Calculated properties

Q: What does r2SCAN+U give for cobalt oxyfluoride (Pnma)?
A: The calculated density is 4.58 g/cm3.

Q: What does r2SCAN+U give for Co3Fe2F15 (C2/c)?
A: The formation energy from the elements is -2.33 eV per atom.

Q: What does HSEsol give for Cu2Si2S5 (P1)?
A: The mean atomic volume is 18.1 A^3/atom.

Q: What does r2SCAN+U give for Mg2Co3O5 (P-1)?
A: The net magnetization is 0.60 μB/atom.

Task: estimate the DFT (PBE) result for potassium chlorate(VII) (P-4).
Answer: calculated density 2.25 g/cm3, ΔE vs. competing phases 49 meV per atom and energy of cohesion 3.08 eV per atom
Experiment gives KClO4 (rhombic, Pnma) a density of 2.52 g/cm³ (283 K).

Task: estimate the hybrid DFT (HSE06) result for RbYTe2 (R-3m).
Answer: net magnetization 0.00 μB/atom

Task: estimate the r2SCAN+rVV10 result for Rb3LaSb2 (Ibam).
Answer: formation energy from the elements -0.78 eV per atom

Q: What does DFT (PBE) give for beryllium silicon nitride (P3m1)?
A: The mean atomic volume is 7.6 A^3/atom.
In the lab, BeSiN2 (Pna21) shows a volume of 8.36 Å³/atom (diffraction).

Task: estimate the hybrid DFT (HSE06) result for Ac4NiMn3O12 (R-3).
Answer: net magnetization 0.65 μB/atom

Q: What does r2SCAN+rVV10 with independent particles and HSE06's gap, where absorption reaches 1 per μm give for orthorhombic Sb2Se3 (Pnma) (gap: HSE06, wavelength: 589, thickness: 500) (remark: by direct transitions alone, 0.10 eV above the indirect gap)?
A: The E(α = 1 μm⁻¹) is 1.50 eV.

Q: What does HSEsol give for BaY2Se4 (P2/m)?
A: The theoretical direct band gap is 1.86 eV, the calculated density is 4.76 g/cm3 and the ΔE vs. competing phases is 56 meV per atom.
Experimentally, BaY2Se4 (CaFe2O4 type, Pnma) has a density of 5.17 g/cm³ (X-ray).

Q: What does DFT (r2SCAN) give for CoMnO4 (I4_1md)?
A: The calculated density is 5.57 g/cm3, the ΔE vs. competing phases is 25 meV per atom, the energy of cohesion is 4.75 eV per atom and the electronic DOS g(E_F) is 0.10 per eV per atom.

Q: What does DFT (r2SCAN) give for V3CoB2 (Pmm2)?
A: The formation energy from the elements is -0.62 eV per atom.

Task: estimate the DFT (r2SCAN) result for LaPt2Be (Cmcm).
Answer: net magnetization 0.00 μB/atom

Q: What does DFT (r2SCAN) give for Na3AuO (Pm-3m)?
A: The formation energy from the elements is -0.92 eV per atom.

Task: estimate the DFT (r2SCAN) result for YbMgSn (P-62m).
Answer: mean atomic volume 25.8 A^3/atom

Q: What does rev-vdW-DF2 give for Pt2PI (P-4m2)?
A: The calculated density is 10.11 g/cm3.

Task: estimate the r2SCAN+U result for iron(II) molybdate (I4_1md).
Answer: formation energy from the elements -1.79 eV per atom
In experiments on FeMoO4 (phase not stated), the formation enthalpy is -257.5 kcal/mol (298 K).

Task: estimate the r2SCAN+U result for FeHAs2O7 (P1).
Answer: formation energy from the elements -1.41 eV per atom

Q: What does hybrid DFT (HSE06) give for NaLaTiO4 (I4mm)?
A: The theoretical direct band gap is 3.89 eV, the calculated density is 5.08 g/cm3 and the ΔE vs. competing phases is 44 meV per atom.

Q: What does DFT (r2SCAN) give for YAlF6 (Imma)?
A: The net magnetization is 0.00 μB/atom.

Task: estimate the hybrid DFT (HSE06) result for ZnIn2Se4 (P-42m).
Answer: theoretical direct band gap 1.86 eV
Measurements on ZnIn2Se4 (alloy, I-42m) find a smallest direct gap of 1.82 eV.

Q: What does DFT (r2SCAN) give for CaLaNi10 (P-4m2)?
A: The net magnetization is 0.47 μB/atom.

Q: What does DFT (r2SCAN) give for Li2Be(CO3)2 (P1)?
A: The mean atomic volume is 9.3 A^3/atom.